crystal & symmetry & system & experimental value & theory & result \\
\hline
CuO$_{4}$VZn & R3 & - & - & r²SCAN+U & G 19 GPa; elastic modulus (E) 54 GPa \\
IrPTe & P2$_{1}$3 & temperature: 300 & - & DFT-r2SCAN & κ$_{ph}$ ∥ c (300 K, BTE, r2SCAN) 36.32 W/m-K \\
BaSc2Si2O8 & R-3 & - & - & DFT-HSE06 & theoretical minimum vertical gap between the valence and conduction bands 4.65 eV \\
FK & P6$_{3}$/mmc & - & FK (Fm-3m): highest zone-centre phonon 185.8 cm⁻¹ & DFT-HSE06 & highest Γ-point phonon frequency without LO–TO splitting (HSE06) 262 cm⁻¹; HSE06 I$_{IR}$ of the most intense line 190 km/mol per formula unit; total IR intensity per unit volume (HSE06) 7.57 km/mol per Å³; relative contribution of the most intense peak to the total infrared intensity at the HSE06 level 65 %; HSE06 frequency of the most intense IR mode 168 cm⁻¹ \\
Be$_{2}$O$_{4}$Si & R-3 & - & volume 8.75 Å³/atom (298 K, diffraction) & a learned potential, at 300 K with vibrations, on a structure that the potential relaxed and DFT didn't & vibrationally corrected equilibrium volume at 300 K (machine learning interatomic potential) 8.82 Å³/atom \\
Cu3SeS2 & I-4m2 & - & - & r²SCAN, from the Fermi surface & average unscreened plasma frequency 5.27 eV \\
(110) N$_{11}$SbSi$_{6}$Sm$_{2}$ surface & P4bm & - & - & DFT-r2SCAN & surface formation energy 1.6 J m⁻² \\
Zn5Ga12O2N14 & Imm2 & - & - & DFT-r2SCAN & D$_{calc}$ 5.34 g/cm³; atomization energy per atom 4.05 eV/atom \\
V4WO9 & P-1 & - & - & r²SCAN+U & D$_{calc}$ 5.03 g/cm³; E$_{hull}$ (compound itself excluded from the hull) 91 meV atom⁻¹ \\
NbO$_{6}$RbSc$_{2}$ & C2/m & - & - & PBE0 & theoretical minimum vertical gap between the valence and conduction bands 6.13 eV; D$_{calc}$ 3.48 g/cm³ \\
C$_{12}$H$_{11}$BNF$_{3}$ & P1 & - & - & r²SCAN+rVV10 & D$_{calc}$ 1.45 g/cm³; E$_{hull}$ (compound itself excluded from the hull) 439 meV atom⁻¹; atomization energy per atom 4.90 eV/atom \\
Co$_{2}$FeGa & Fm-3m & - & - & r²SCAN+DMFT at 600 K with a fixed double counting, paramagnetic, from the conductivity under 0.5 eV & plasma energy from the DMFT conductivity integrated up to 0.5 eV 3.37 eV \\